La4Bi3Sb (space group Pm-3m); SCAN (remark: doubtful: it includes the strain energy of another functional's geometry); formation enthalpy -1.30 eV per atom
layered hexagonal MgMoN₂, at 16 GPa; GGA-PBEsol; lowest optical-branch frequency at the BZ center (negative for an imaginary mode) 137.3 cm⁻¹; average lattice thermal conductivity at 300 K 79.31 W/(m·K); lattice contribution to the thermal conductivity normal to the c axis at 300 K 96.98 W/(m·K); c-axis lattice thermal conductivity at 300 K 43.96 W/(m·K); average κL at 300 K (isotopically pure) 105.5 W/(m·K)
rock-salt ZrN, -0.75% biaxial strain in the (001) plane; r²SCAN; phonon contribution to the basal-plane electrical resistivity at 300 K 13.31 μΩ cm; ρph(300 K) along c 14.96 μΩ cm; λep 0.828; mean free path of electrons at 300 K 4.972 nm; vs experimental value: unstrained ZrN (Fm-3m): electron–phonon coupling constant = 0.67; unstrained ZrN (fcc, Fm-3m): resistivity = 21 μΩ cm; unstrained ZrN (rock-salt, Fm-3m): resistivity = 13.6 μΩ cm (bulk, approximate)
c-BAs; GGA-PBEsol; Poisson's ratio from the Hill-averaged bulk and shear moduli 0.152; longitudinal wave speed cL in a polycrystal 7.719 km s⁻¹; isotropic aggregate VS 4.946 km s⁻¹; Debye temperature (elastic) 677.1 K; vs experimental value: Poisson's ratio = 0.22 (cubic), Debye temperature = 800 K (zincblende)
ordered Sc₀.₅Ga₀.₅N (space group R3̄m), on the lattice of ScInN2; PET-OMAD-S (machine-learned potential); C11 251.9 GPa; C12 68.92 GPa; C13 11.57 GPa; C33 287.6 GPa; C44 21.01 GPa
CuAl (space group R-3m); PET-OMAD-S (machine-learned potential); volume per atom 13.5 Å³ per atom; vs experimental value: CuAl (C2/m): volume = 14.03 Å³/atom (diffraction)
3R-CuAlO₂; SCAN; calculated lowest direct band-gap energy E_dir 2.873 eV
matlockite-type BaFBr (space group P4/nmm); PET-OMAD-S (machine-learned potential); K0 40 GPa; vs experimental value: bulk modulus = 42.5 GPa (Brillouin scattering and ultrasonic)
cadmium zinc sulfide (Cd₂ZnS₃) (space group I4̄m2); GGA-PBEsol; arithmetic mean of the Voigt and Reuss shear moduli 21.25 GPa; VRH-averaged elastic modulus E 57.61 GPa; C11 100.6 GPa; C12 38.36 GPa; C13 58.74 GPa
Lu (space group P6₃/mmc), +3% biaxial strain in the (0001) plane; GGA-PBEsol; unit cell dimension a 3.549 angstrom; lattice parameter c 5.281 angstrom; density ρ 10.09 g/cm³; mean nearest-neighbour distance 3.342 angstrom; shortest Lu–X distance (X in the first shell) 3.342 angstrom; maximum distance from Lu to its first-shell neighbors 3.549 angstrom; vs experimental value: unstrained Lu (hexagonal, P63/mmc): a = 3.51, c = 5.56 Å, density = 9842 kg/m³
HgZnSe2 (space group R3m); GGA-PBE; volume per atom 27.0 Å³ per atom
molybdenum niobium aluminum carbide (MoNbAlC) (space group P6̄m2); SevenNet-l3i5 (machine-learned potential); volume per atom 14.3 Å³ per atom